Calculated properties

| compound | symmetry | system | theory | remark | ΔE_f [eV atom⁻¹] | experiment |
|---|---|---|---|---|---|---|
| NbSi4Ti | Amm2 | - | DFT (r2SCAN) | doubtful: it includes the strain energy of another functional's geometry | -0.45 | - |
| Al2BaO6Pb | R32 | - | DFT (PBE) | - | -2.14 | - |
| Mn3Ni8Pt | C2/m | - | DFT (r2SCAN) | doubtful: it includes the strain energy of another functional's geometry | -0.24 | - |
| NbSi8Ti2Zr | Amm2 | - | DFT (r2SCAN) | - | -0.53 | - |
| F3NaNi | Cmcm | - | DFT (r2SCAN) | doubtful: it includes the strain energy of another functional's geometry | -2.58 | - |
| ordered Sr0.5Ca0.5RuO3 | I-42m | - | DFT (r2SCAN) | doubtful: it includes the strain energy of another functional's geometry | -2.06 | - |
| MoS4Sn | - | nanosheet | PET-OMat-S (machine-learned potential) | - | -0.41 | - |
| AlAs6Ga2In3 | C222 | - | PET-OMAD-S (machine-learned potential) | - | -0.26 | - |
| MgScCH | P4/mmm | - | SevenNet-l3i5 (machine-learned potential) | - | -0.33 | - |
| HfO8VZr2 | Amm2 | - | DFT (r2SCAN) | - | -3.42 | - |
| AuCl4Sc | C2/m | - | PBE+D3(BJ) | - | -1.40 | - |
| Sn3Te8Ti | P-3m1 | - | PET-MAD-S 1.6 (machine-learned potential) | doubtful: it includes the strain energy of another functional's geometry | -0.26 | - |
| AgAl3 | C2/m | C2/m symmetry prior to optimization | DFT (PBE) | - | -0.01 | - |
| GeNiPdSi | Pm | - | DFT (r2SCAN) | doubtful: it includes the strain energy of another functional's geometry | -0.40 | - |
| ilmenite FeO3Ti | R-3 | - | PBE+U | - | -2.72 | formation enthalpy -1239 kJ/mol (ilmenite, 298 K) |
| CdMnSe2 | Pm | - | DFT (PBEsol) | - | -0.42 | - |
| AlAuOSe | Pmm2 | - | r²SCAN+D4 | doubtful: it includes the strain energy of another functional's geometry | -0.91 | - |
| TaHfSe4 | P-6m2 | - | vdW-DF-cx | - | -0.98 | - |
| C2PbSi | P3m1 | - | DFT (PBEsol) | - | 0.84 | - |
| TiW6 | Fmmm | - | DFT (PBE) | - | -0.02 | - |
| ordered Hf0.5Ti0.5O2 | I41/a | - | DFT (r2SCAN) | - | -3.55 | HfTiO4 (orthorhombic alpha-PbO2 type, disordered, Pbcn): formation enthalpy -2034 kJ/mol (powder, 298 K, oxide-melt solution calorimetry with tabulated oxide enthalpies) |
| Gd4HoTl3 | I4/mcm | - | PBE+U | - | -0.28 | - |
| AgCoCu2 | Pmmm | - | LAK | doubtful: it includes the strain energy of another functional's geometry | 0.24 | - |
| ordered Pb2AlTa0.5Nb0.5O6 | I4/mmm | - | DFT (PBEsol) | doubtful: it includes the strain energy of another functional's geometry | -2.27 | - |
| ordered Zr0.25Ti0.75O2 | C222 | - | DFT (r2SCAN) | - | -3.45 | - |
| InGaAlN3 | P3m1 | - | PET-OMAD-S (machine-learned potential) | - | -0.62 | - |
| GeMgN2 | R3m | - | DFT-LDA | doubtful: it includes the strain energy of another functional's geometry | -0.67 | - |
| Al2GaLuO6 | R3 | - | MACE-MPA-0+D3(BJ) (machine-learned potential) | - | -3.06 | - |
| AgBiLi2 | Fm-3m | - | DFT (PBE) | - | -0.36 | - |
| O4Sc4SeTe | Cmmm | - | SevenNet-l3i5 (machine-learned potential) | - | -2.80 | - |
| ordered CdTe0.25Se0.25S0.5 | Cm | - | MS2 | doubtful: it includes the strain energy of another functional's geometry | -0.54 | - |
| tetragonal BaC2 | I4/mmm | - | PET-OMAD-S (machine-learned potential) | - | 0.17 | formation enthalpy -18 kcal/mol (298 K) |